MoPdS4 (Imma) | PBEsol | electronic density of states near the Fermi level (within about 0.4 eV) 0.585 states/eV per atom
Ta2W2Ge3Si5 (Pm) | LDA (remark: doubtful: it includes the strain energy of another functional's geometry) | heat of formation -0.33 eV atom⁻¹
CrCdO2 (P2_1/m) | rSCAN | theoretical Eg 0.00 eV
Al2MgS2Se2 (R-3m), -2.4% biaxial strain in the (0001) plane | SCAN | hole effective mass (harmonic mean over directions) 0.926 m₀
Cr3V7Si6 (P-62m) | PBE | length of lattice vector a 7.073 Å | lattice parameter c 4.816 Å
beta-quartz SiO2, +1.5% biaxial strain in the (0001) plane | rigid-ion Morse (force field) | lowest q = 0 optical phonon frequency ν_opt (minus sign if imaginary) -52.73 cm-1
CuNi4Co3 (P4mm) | PET-OMat-S (machine-learned potential) | shear modulus (VRH average) 86.81 GPa | Hill-averaged Young's modulus 225.1 GPa | c11 333.6 GPa | c12 73.62 GPa | c13 148.4 GPa | c33 250.0 GPa
VS2, sheet | PW91 | vacuum work function 5.55 eV
Zr2SrBaO6 (Imm2) | SevenNet-l3i5 (machine-learned potential) | atomic volume 14.9 Å³ per atom
α-Si3N4 (P31c), -1% uniaxial strain along [0001] | PET-MAD-S 1.6 (machine-learned potential) | strain energy 1.314 meV atom⁻¹ | axial stress under uniaxial loading (tensile positive) -4.024 GPa
SnGe3Si2N8 (Pm), +3.6% biaxial strain in the (001) plane | PBE | atomic volume 13.1 Å³ per atom
Zn3Sr2BaO6 (C2) | revPBE | theoretical minimum vertical band gap 2.221 eV
HfTiV2N4 (P2/m) | MACE-MPA-0 (machine-learned potential) | B0 243 GPa
CaMgTi2P4 (P4/mmm) | r²SCAN | atomic volume 18.0 Å³ per atom
BiCuNCl (R3m) | LDA | atomic volume 16.9 Å³ per atom
MoWSiN (Pmm2) | LDA | electronic density of states near the Fermi level (within about 0.2 eV) 0.412 states/eV per atom | average band velocity magnitude at EF 3.808 10⁵ m/s
Br2Cl3F3 (Cm) | PET-MAD-S 1.6+D3(BJ) (machine-learned potential) | lowest q = 0 optical phonon frequency ν_opt (minus sign if imaginary) 53.07 cm-1
hexagonal close-packed Mg, -2% biaxial strain in the (0001) plane | PBE | lowest q = 0 optical phonon frequency ν_opt (minus sign if imaginary) 149.1 cm-1
Mo4SSeTe6, two-dimensional (2D) nanosheet | vdW-DF-cx | electronic density of states near the Fermi level (within about 0.2 eV) 0.318 states/eV per atom
Sc3SbSeTe5 (Cm) | PET-OMAD-S (machine-learned potential) (remark: without LO-TO splitting) | ω_max(Γ) 252 cm-1
β-Ta2N | PBEsol | heat of formation -1.07 eV atom⁻¹; vs experiment: formation enthalpy -270.7 kJ/mol (298.15 K, combustion bomb calorimetry)
Tb2CrSi3 (P63/mmc) | PBE | heat of formation -0.52 eV atom⁻¹
Zn3CdS2Se2 (P3m1) | HSE06@PBE | theoretical minimum vertical band gap 1.728 eV
Cd7S2Se5 (R3m) | PBE+D3(BJ) | theoretical minimum vertical band gap 0.484 eV
Al2In4N4AsP (Cm), +3% uniaxial strain along [010], other dimensions held | r²SCAN | strain energy 8.472 meV atom⁻¹ | axial stress under uniaxial loading (tensile positive) 5.338 GPa
BiSbTe3 (R3m) | PBE+D3(BJ) | length of lattice vector a 4.330 Å | lattice parameter c 30.05 Å | mass density 7.285 g/cm3 | mean nearest-neighbor separation 3.063 Å
SnTiSr2O6 (P4mm) | LDA | length of lattice vector a 5.554 Å | lattice parameter c 3.971 Å | mass density 5.935 g/cm3 | mean nearest-neighbor separation 2.077 Å | shortest Sn–X distance (X in the first shell) 1.978 Å | first-shell Sn bond distance (max.) 2.011 Å
AlIn2P3 (P3m1) | PBEsol | mass density 4.090 g/cm3 | mean nearest-neighbor separation 2.449 Å | length of lattice vector a 4.058 Å | lattice parameter c 9.951 Å | P-site bond length averaged over the 4 nearest neighbours 2.487 Å
cubic VSrO3, -1.5% biaxial strain in the (110) plane | LDA | electronic density of states near the Fermi level (within about 0.2 eV) 0.326 states/eV per atom
SnZrHfSe6 (P3m1) | rev-vdW-DF2 | atomic volume 25.5 Å³ per atom
TaHf2ScO8 (I-4), +2% biaxial strain in the (001) plane | PBEsol | relative change in the (001) interplanar spacing -0.959 %
SmPd2Ga2 (I4/mmm), +2% biaxial strain in the (110) plane | LDA | atomic volume 18.2 Å³ per atom; vs experiment: unstrained SmPd2Ga2 (I4/mmm): volume 18.52 Å³/atom (298 K, diffraction)